Simulation summary

According to HISS, Ni2Ge (P6_3/mmc) has a volume of 11.2 Å³/atom.

According to r2SCAN+D3(BJ), VTe2 (P6_3mc) has a net moment of 0.44 μB/atom.

According to HSEsol, FrYS2 (P6_3/mmc) has a calculated smallest direct gap of 3.309 eV.

Experimentally, PdCu (Pm-3m) has a formation enthalpy of -25.3 kJ/mol, or -0.131 eV/atom. At the vdW-DF-cx level, beta-PdCu shows an energy of formation of -0.10 eV/atom.

At the MACE-MPA-0 (machine-learned potential) level, In4Sn3Pb (C222) shows an energy of formation of 0.02 eV/atom.

At the LDA level, SrCaHgF6 (Imm2) shows a mean electron mass of 0.63 m_e.

At the optB88-vdW level, Mg4IrAgGe2 (P-6m2) shows a calculated band gap of 0.00 eV.

At the HSE06 level, In2GaAsP2 (Imm2) shows a calculated smallest direct gap of 1.300 eV.

According to r²SCAN, Ba2MgS2Cl2 (I4/mmm) has a volume of 27.9 Å³/atom.

According to r²SCAN, Ti3GeTe8 (P2) has a mean distance from Ge to its 6 nearest neighbours of 2.899 Å and a mean distance from Ti to its 6 nearest neighbours of 2.760 Å.

At the r2SCAN+rVV10 level, TlF (P4/nmm) (at 2 GPa) (remark: without LO-TO splitting) shows a top optical phonon of 244 cm-1.

According to HSE06, Zr2VTiSi4 (Pm) has a density of states within about 0.2 eV of the Fermi level of 0.333 states/eV per atom.